Simulation summary

Task: estimate the r²SCAN result for zinc-blende magnesia.
Answer: volume 12 Å^3/atom
Measurements on MgO (Fm-3m) find a volume of 9.35 Å³/atom (300 K, diffraction).

Task: estimate the HSE03 result for a neutral Nb vacancy in Li2TaNbO6 (space group R3) (40-atom cell).
Answer: calculated largest energy gap near the Fermi level 1.526 eV, calculated energy gap between occupied and unoccupied states 0.000 eV, total magnetization of the cell 5 μB and largest on-site spin moment 0.914 μB

Q: What does GW (G0W0 from PBE) give for hafnium titanate (space group I4₁/a, tetragonal)?
A: The calculated energy gap is 5.1 eV.
When HfTiO4 (orthorhombic, Pbcn) is measured, the optical gap is 3.42 eV (nanostructure, nanocrystalline sputtered film, allowed indirect transition, optical transmission).

Task: estimate the DFT-LDA result for a film, in (101̄0) orientation, of scandium silver germanide ScAgGe (film thickness ~8 Å, plane indexed on the ordered lattice, Au replacing the outermost Ag atoms).
Answer: work function φ 4.3 eV